Simulation summary

Co2NiPd (space group No. 166), (0001) biaxial strain, ε = -3%
functional: EAM (force field)
mean atomic volume: 11.8 Å^3/atom

ordered W0.5Mo0.5Ru3 (space group No. 187)
functional: MACE-MPA-0 (machine-learned potential)
second-order elastic constant C44: 138.4 GPa

ordered Sn0.125Si0.875 (space group No. 215), (001) biaxial strain, ε = +0.5%
functional: GW (G₀W₀@PBEsol)
computed direct gap Eg,dir: 0.571 eV

NiO8Ti3Tl (space group No. 8)
functional: PBE+U
cell parameter a: 12.52 Å
unit-cell parameter b: 3.888 Å
lattice parameter c: 6.599 Å
cell angle beta (conventional cell): 107.7 deg

CaCu2O2 (space group I41/amd)
functional: PET-MAD-S 1.6+D3(BJ) (machine-learned potential)
mean atomic volume: 12.8 Å^3/atom

Cd2ZnS2Se (space group Imm2), -2.4% biaxial strain in the (010) plane
functional: PBE
remark: doubtful
low-frequency dielectric constant: 10.4

VTi3Si4 (space group Pm)
functional: WC
computed Eg: 0.00 eV

tetragonal BaTiO3 (space group P4mm), -1% uniaxial strain along [001]
functional: SevenNet-0 (machine-learned potential)
E(ε) − E(0): 0.219 meV per atom
σ_uniaxial (tensile > 0): -0.519 GPa

Pt3PdSiGe3 (space group Pm)
functional: PBEsol
mean distance d_avg of the 10 nearest atoms from the Pd site: 2.727 Å

Cd3Mg3S5Se (space group No. 25)
functional: PBEsol
min. optical phonon freq. at Γ (imag. as negative): 48.97 1/cm

hcp Fe (space group P63/mmc), +2.25% biaxial strain in the (10-10) plane
functional: SevenNet-0 (machine-learned potential)
remark: without LO-TO splitting
highest-frequency Γ mode without LO–TO splitting: 142 1/cm

trigonal Te (space group P3121), -1% biaxial strain in the (0001) plane
functional: PBE+D3+SOC
min. optical phonon freq. at Γ (imag. as negative): 73.48 1/cm

In6Se7 (space group P21/m)
functional: PET-MAD-S 1.6 (machine-learned potential)
mean atomic volume: 26.3 Å^3/atom
experiment: In6Se7 (P21): volume = 25.55 Å³/atom (diffraction)

HfZrN2Br2, sheet, +3% uniaxial strain in its plane, at right angles to a shortest lattice vector
functional: PBEsol
hole effective mass (harmonic mean over directions): 1.296 m₀
E(ε) − E(0): 6.832 meV per atom
uniaxial membrane stress (negative in compression): 3.967 N/m

Br7ClTaY (space group No. 1), (100) in-plane biaxial strain of +2.4%, no out-of-plane cell relaxation
functional: LDA
hole effective mass (harmonic mean over directions): 1.142 m₀
E(ε) − E(0): 5.030 meV per atom
avg. in-plane stress (+ = tension): 1.100 GPa

CsO (space group No. 71)
functional: HSE06@PBE
computed direct gap Eg,dir: 3.509 eV